Crystal; Space group; System; Method; Mean atomic volume [Å³ per atom]; experiment
WRh3; P63/mmc, no. 194; -; HSE06; 14; volume = 14.00 Å³/atom (diffraction)
pyrite-type platinum dibismuthide; -; -; BLYP; 29; volume = 25.08 Å³/atom (diffraction)
B2 RuAl; Pm-3m; +1.6% biaxial strain in the (110) plane; HISS+SOC; 13; unstrained RuAl (Pm-3m): volume = 13.39 Å³/atom (diffraction)
Ni2GeSi; Pmc21, no. 26; -; MACE-MPA-0 (machine-learned potential); 13; -
BaMnAlIn2; P4/mmm; -; PET-OMat-S (machine-learned potential); 25; -
PbO2; Fm-3m; -; r2SCAN; 13; PbO2 (P42/mnm): volume = 13.87 Å³/atom (diffraction)
Pd2AuSn; Pmmm, no. 47; -; r2SCAN; 17; -
Mg2Pb2SbPAs2; P1, no. 1; -; r2SCAN; 30; -
C28H20N2O4; C2/c, no. 15; at p = 3 GPa; rVV10; 8; C28H20N2O4 (C2/c) at ambient pressure: volume = 9.51 Å³/atom (123 K, diffraction)
C6H14Se5; C2, no. 5; at p = 3 GPa; HSE06+D3; 11; -
Sc5SeP4; R-3m, no. 166; -; PET-MAD-S 1.6 (machine-learned potential); 19; -
Pu2InGa; P4/mmm; -; PET-OMat-S (machine-learned potential); 23; -
ScPd3B; Pm-3m, no. 221; -; PBEsol+U; 15; -
Ag2PbSiO4; P-6m2, no. 187; -; PET-OMat-S (machine-learned potential); 16; -
Nb2Ru5Co; Pmmm, no. 47; -; PBEsol; 14; -
NbRu4Al3; Cmmm, no. 65; (100) in-plane biaxial strain of -0.8%; PET-MAD-S 1.6 (machine-learned potential); 14; -
SrRhAg2F8; I-4m2; -; r2SCAN; 14; -
Ti2GaC; R3m, no. 160; -; SevenNet-l3i5 (machine-learned potential); 14; -
KPF6; R-3; -; PET-OMat-S+D3(BJ) (machine-learned potential); 13; KPF6 (Pa-3): volume = 14.32 Å³/atom (diffraction)
BiSbO2Se; Cmmm, no. 65; (001) in-plane biaxial strain of -0.75%; r2SCAN; 18; -
BaHgCu2P2; P-3m1, no. 164; -; PBEsol; 19; -
RbKC2O2; Cmcm, no. 63; ε_[010] = +3%, uniaxial; r2SCAN; 18; -
Ta7Zn6; R-3m, no. 166; -; PBEsol; 16; -
NbPt6Sn; P4/mmm; -; optB88-vdW; 17; -